{"formula": "Y2B3C2", "sg": "Cmmm", "case": "(001) surface, ending in half a plane of Y over B3C2", "xc": "DFT-r2SCAN", "work function [eV]": 3.03}
{"formula": "monoclinic La6Sb5Te(10-1) surface", "sg": "No. 12", "case": "terminated by La6Sb5Te over La6Sb5Te", "xc": "r2SCAN+rVV10", "work function [eV]": 3.45}
{"formula": "Y4Rh3Zn", "sg": "Pmmm", "case": "(001) surface, ending in YZn over YRh", "xc": "DFT-r2SCAN", "work function [eV]": 3.49}
{"formula": "NdNiGe3", "sg": "Cmmm", "case": "(010) surface, ending in 2 Ge over Ni", "xc": "DFT-r2SCAN", "work function [eV]": 5.21}
{"formula": "cubic MoZn6(100) surface", "sg": "No. 225", "case": "terminated by MoZn2 over 4 Zn", "xc": "DFT-r2SCAN", "work function [eV]": 4.15}
{"formula": "LaNiRuSi2", "sg": "I-4m2", "case": "(101) surface, ending in La over Ru", "xc": "DFT-r2SCAN", "work function [eV]": 2.12}
{"formula": "orthorhombic La3Cu2Sn2(011) surface", "sg": "No. 71", "case": "terminated by La over Sn", "xc": "DFT-r2SCAN", "work function [eV]": 2.66}
{"formula": "TiAl3-type TaPd3(001) surface", "case": "terminated by a half-occupied layer of Pd over TaPd", "xc": "DFT-r2SCAN", "work function [eV]": 4.26}
{"formula": "cubic YFe4P12(100) surface", "sg": "No. 204", "case": "terminated by 4 P over 4 Fe", "xc": "DFT-r2SCAN", "work function [eV]": 4.90}
{"formula": "hexagonal Sc6NiTe2(11-20) surface", "sg": "No. 189", "case": "terminated by Sc over 2 Sc", "xc": "DFT-r2SCAN", "work function [eV]": 3.21}
{"formula": "Ta3AlC2 MAX phase(10-10) surface", "case": "terminated by a half-occupied layer of TaAl over TaC", "xc": "DFT-r2SCAN", "work function [eV]": 4.40}
{"formula": "tetragonal Mg4NiPt3(100) surface", "sg": "No. 139", "case": "terminated by Mg4NiPt3 over Mg4NiPt3", "xc": "DFT-r2SCAN", "work function [eV]": 4.35}
{"formula": "TbRu2Ge2", "sg": "I4/mmm", "case": "(001) surface, ending in Ge over 2 Ru", "xc": "DFT-r2SCAN", "work function [eV]": 4.99}
{"formula": "monoclinic Ti3Ni4P4(001) surface", "sg": "No. 6", "case": "terminated by P over Ni, Ni, P and Ti", "xc": "DFT-r2SCAN", "work function [eV]": 5.28}
{"formula": "SrZnBi2", "sg": "I4/mmm", "case": "(103) surface, ending in Sr over Zn", "xc": "r2SCAN+rVV10", "work function [eV]": 2.95}
{"formula": "orthorhombic Hf2Ni3Rh3(001) surface", "sg": "No. 47", "case": "terminated by NiRh over HfNi", "xc": "DFT-r2SCAN", "work function [eV]": 4.55}
{"formula": "hexagonal WRu7(0001) surface", "sg": "No. 187", "case": "terminated by 4 Ru over WRu3", "xc": "DFT-r2SCAN", "work function [eV]": 4.78}
{"formula": "fcc Pd(110) surface", "case": "terminated by a half-occupied layer of Pd over Pd", "xc": "DFT-r2SCAN", "work function [eV]": 4.86, "experiment": "work function = 5.2 eV ((110) face)"}
{"formula": "cubic CaCu3Ru4O12(100) surface", "sg": "No. 204", "case": "terminated by CaCu3O4 over 2 O", "xc": "DFT-r2SCAN", "work function [eV]": 4.09}
{"formula": "A15 Mo3Sn(110) surface", "sg": "No. 223", "case": "terminated by a half-occupied layer of Sn over Mo", "xc": "DFT-r2SCAN", "work function [eV]": 4.52}
{"formula": "orthorhombic Ti3CuO(130) surface", "sg": "No. 63", "case": "terminated by Cu over 3 Ti", "xc": "DFT-r2SCAN", "work function [eV]": 3.83}
{"formula": "monoclinic Tm2Al3Si2(010) surface", "sg": "No. 12", "case": "terminated by Tm2Al3Si2 over Tm2Al3Si2", "xc": "DFT-r2SCAN", "work function [eV]": 4.01}
{"formula": "orthorhombic BaCaSn3(001) surface", "sg": "No. 64", "case": "terminated by a half-occupied layer of Ba over BaSn", "xc": "DFT-r2SCAN", "work function [eV]": 2.08}
{"formula": "cubic TmNi4Cd(100) surface", "sg": "No. 216", "case": "terminated by 2 Ni over Tm", "xc": "DFT-r2SCAN", "work function [eV]": 4.38}
{"formula": "CuAg5", "sg": "P4/mmm", "case": "(100) surface, ending in half a plane of CuAg2 over 3 Ag", "xc": "DFT-r2SCAN", "work function [eV]": 4.25}
{"formula": "orthorhombic TiCuIn(001) surface", "sg": "No. 63", "case": "terminated by TiCuIn over TiCuIn", "xc": "DFT-r2SCAN", "work function [eV]": 4.21}
{"formula": "Sr4Ir6O19", "sg": "I23", "case": "(111) surface, ending in O over SrO3", "xc": "DFT-r2SCAN", "work function [eV]": 4.79}
{"formula": "LaPdAl4", "sg": "Cmcm", "case": "(001) surface, ending in Al over Al and LaPdAl", "xc": "DFT-r2SCAN", "work function [eV]": 4.28}
{"formula": "ScZrIn", "sg": "P63/mmc", "case": "(0001) surface, ending in Zr over ScIn", "xc": "DFT-r2SCAN", "work function [eV]": 2.88}
{"formula": "hexagonal NbS(0001) surface", "sg": "No. 187", "case": "terminated by S over Nb", "xc": "DFT-r2SCAN", "work function [eV]": 5.66}
{"formula": "orthorhombic Y3Rh2Si3(010) surface", "sg": "No. 63", "case": "terminated by 2 Y over 2 Si", "xc": "DFT-r2SCAN", "work function [eV]": 2.98}
{"formula": "Mn3Co4Al", "sg": "I4/mmm", "case": "(001) surface, ending in MnAl over 2 Co", "xc": "DFT-r2SCAN", "work function [eV]": 3.93}